{"formula": "monoclinic YSc3Ga2N6", "sg": "P2/m", "xc": "r2SCAN+SOC", "formation enthalpy [eV atom⁻¹]": -1.36}
{"formula": "monoclinic GaAlSb2", "sg": "P2/m", "xc": "PBEsol+D4", "formation enthalpy [eV atom⁻¹]": 0.05}
{"formula": "NbSi3CGe3", "sg": "R3m", "xc": "HSE06", "formation enthalpy [eV atom⁻¹]": 0.24}
{"formula": "tetragonal In4AsPSb2", "sg": "I-4", "xc": "MACE-MPA-0 (machine-learned potential)", "formation enthalpy [eV atom⁻¹]": -0.17}
{"formula": "hexagonal AgCuCo2O4", "sg": "P-6m2", "xc": "SCAN+rVV10", "remark": "doubtful: it includes the strain energy of another functional's geometry", "formation enthalpy [eV atom⁻¹]": -1.23}
{"formula": "tetragonal HfTiMnNi", "sg": "P4mm", "xc": "HSE06", "formation enthalpy [eV atom⁻¹]": 0.02}
{"formula": "trigonal Pb2TiS3Se3", "sg": "P3m1", "xc": "r2SCAN+D3(BJ)", "formation enthalpy [eV atom⁻¹]": -0.52}
{"formula": "hexagonal Au2Ga", "sg": "P63/mmc", "xc": "r2SCAN", "formation enthalpy [eV atom⁻¹]": -0.12}
{"formula": "Cd3In3P3SeS2", "sg": "Cm", "xc": "SG4", "formation enthalpy [eV atom⁻¹]": -0.34}
{"formula": "tetragonal Mg4Rh4PbSi3", "sg": "I4mm", "xc": "PBEsol", "formation enthalpy [eV atom⁻¹]": -0.53}
{"formula": "trigonal TiTa2WN4", "sg": "P3m1", "xc": "HSE06", "formation enthalpy [eV atom⁻¹]": -1.12}
{"formula": "monoclinic Cs2ThBr2I4", "sg": "C2/m", "xc": "PBEsol", "formation enthalpy [eV atom⁻¹]": -1.74}
{"formula": "SiGeBi2Se6", "sg": "P31m", "xc": "HSE06+D3(BJ)", "formation enthalpy [eV atom⁻¹]": -0.41}
{"formula": "hexagonal VPdS2", "sg": "P-6m2", "xc": "RPA@r2SCAN", "remark": "doubtful: it includes the strain energy of another functional's geometry", "formation enthalpy [eV atom⁻¹]": -0.83}
{"formula": "HfSiO4", "sg": "I41/amd", "xc": "r2SCAN", "formation enthalpy [eV atom⁻¹]": -3.45, "experiment": "formation enthalpy -2050 kJ/mol (powder, 298 K, drop solution calorimetry)"}
{"formula": "cubic MgLaScCd", "sg": "F-43m", "xc": "r2SCAN+D3(BJ)", "formation enthalpy [eV atom⁻¹]": -0.18}